Q: What does rSCAN give for the (11-20) surface plane of ordered CdS0.5Te0.5 (space group No. 160) (d_slab = 4.4 Å)?
A: The calculated minimum vertical band gap is 2.357 eV.

Q: What does DFT-HSE06 give for the (110) surface plane of zinc blende AlP (d_slab = 5.8 Å)?
A: The calculated minimum vertical band gap is 1.195 eV.
Experiment gives bulk AlP (F-43m) a smallest direct gap of 3.56 eV (300 K).

Q: What does optB88-vdW give for GeSc2Se2Te2 (space group Imm2)?
A: The calculated minimum vertical band gap is 0.434 eV.

Q: What does HSE03 give for the (010) surface plane of ordered Si0.5Ge0.5 (space group No. 44) (d_slab = 17.8 Å, hydrogen termination)?
A: The calculated minimum vertical band gap is 1.363 eV.

Task: estimate the DFT-PBE result for anatase (TiO2).
Answer: calculated minimum vertical band gap 2.357 eV
When it is measured, the smallest direct gap is 3.98 eV (anatase, experiment quoted from earlier work).

Q: What does DFT-HSE06 give for the (010) surface plane of GeSiN2O (space group No. 8) (d_slab = 9.0 Å)?
A: The calculated minimum vertical band gap is 3.283 eV.

Task: estimate the HSE06@PBE result for the (10-10) surface plane of ordered Si0.5Sn0.5 (space group No. 186) (d_slab = 3.7 Å, hydrogen termination).
Answer: calculated minimum vertical band gap 2.120 eV

Q: What does DFT-HSE06 give for the (10-10) surface plane of AgHF2 (space group No. 166) (d_slab = 8.9 Å)?
A: The calculated minimum vertical band gap is 2.725 eV.

Task: estimate the PBE+D3(BJ) result for the (100) surface plane of ordered AlP0.8As0.2 (space group No. 44) (d_slab = 3.9 Å).
Answer: calculated minimum vertical band gap 2.358 eV

Task: estimate the HSE06@PBE result for the (11-20) surface of Al2PAs (space group P3m1) (7.9 Å film).
Answer: calculated minimum vertical band gap 2.518 eV

Task: estimate the AM05 result for the (110) surface plane of chalcopyrite AgGaSe2 (space group No. 122) (d_slab = 6.4 Å).
Answer: calculated minimum vertical band gap 1.626 eV
Measurements on bulk AgGaSe2 (chalcopyrite, I-42d) find a band gap of 1.8 eV (298 K).

Q: What does DFT-HSE06 give for ordered GeS0.2Te0.8 (space group No. 8)?
A: The calculated minimum vertical band gap is 0.611 eV.

Q: What does DFT-PBEsol give for a (100) film of SnO2 (about 12 Å thick)?
A: The calculated minimum vertical band gap is 1.471 eV.

Q: What does HSE06@PBE give for Ta2O5 (space group Pmmn)?
A: The calculated minimum vertical band gap is 4.699 eV.
In the lab, Ta2O5 (Amm2) shows a band gap of 4.0 eV (powder, diffuse reflectance).

Q: What does DFT-PBE give for α-quartz SiO2 (space group P3121)?
A: The calculated minimum vertical band gap is 6.037 eV.
In the lab, SiO2 (P42/mnm) shows an optical gap of 8.75 eV (single crystal, 290 K, optical absorption threshold).

Task: estimate the HSE06@PBE result for a sheet of Sn3GeO4 (space group I4mm) (1 layer).
Answer: calculated minimum vertical band gap 3.846 eV